trigonal Na3In3SeS5 (space group P31m), at p = 1 GPa by evGW0@r2SCAN -> calculated minimum direct band gap 3.343 eV
rhombohedral BaTiO3 by r²SCAN -> average volume per atom 13.0 Å^3/atom [observed: volume 12.84 Å³/atom (diffraction)]
cubic BeTe (space group F-43m), shear strain of +2.25% between the [110] and [001] directions by HSE06 -> calculated energy gap 2.60 eV [observed: unstrained BeTe (F-43m): band gap 2.8 eV]
orthorhombic TaVB4 (space group Immm) by PET-OMat-S (machine-learned potential) -> bulk modulus B 269 GPa
V3SnN (space group Pm-3m) by PET-OMAD-S (machine-learned potential) -> isotropic shear modulus μ (Hill approximation) 85.52 GPa, Young's modulus (Voigt–Reuss–Hill average) 224.5 GPa, stiffness matrix element C11 336.7 GPa, stiffness matrix element C12 131.1 GPa, stiffness matrix element C44 75.62 GPa, Poisson's ratio (Voigt–Reuss–Hill average) 0.313
CsTl2I3 (space group P-3m1) by HSE06 -> average volume per atom 49.4 Å^3/atom
tetragonal AlBAs2 (space group P-4m2) by HSE06 -> calculated energy gap 1.20 eV
Ag3NbS2TeSe (space group Cm), -1% biaxial strain in the (001) plane by PBEsol -> average volume per atom 27.1 Å^3/atom
tetragonal AgNi2Ga (space group P4/mmm) by LDA -> electronic density of states near the Fermi level (within about 0.2 eV) 0.300 states/eV per atom
rhombohedral Sr2SeTe (space group R-3m) by PBEsol -> formation enthalpy -1.89 eV atom⁻¹
zinc-blende BAs, biaxially strained by +1% in the (110) plane by HSE06 -> calculated energy gap 1.78 eV [observed: unstrained BAs (zincblende, F-43m): band gap 1.83 eV (single crystal, UV-Vis transmission)]
AgI (space group P-3m1) by r2SCAN+D3(BJ) -> average volume per atom 32.1 Å^3/atom [observed: AgI (P6mm): volume 34.45 Å³/atom (diffraction)]
trigonal Hf3WSe5Te3 (space group P3m1) by rVV10 (remark: without LO-TO splitting) -> highest-frequency Γ mode without LO–TO splitting 218 1/cm
cubic Cs2RbWCl6 (space group Fm-3m) by PBEsol -> average volume per atom 31.7 Å^3/atom
SrMg2PAs (space group P3m1) by r²SCAN -> D_calc 3.340 g/cm³, mean distance to the closest neighbouring atom 2.736 Å, lattice constant a 4.352 Å, unit cell dimension c 7.339 Å, mean Sr-site bond distance (CN = 6) 3.176 Å
Ruddlesden-Popper Sr2TiO4 (space group I4/mmm), +1.5% biaxial strain in the (110) plane by rigid-ion Morse (force field) -> average volume per atom 14.1 Å^3/atom [observed: unstrained Sr2TiO4 (I4/mmm): volume 13.58 Å³/atom (diffraction)]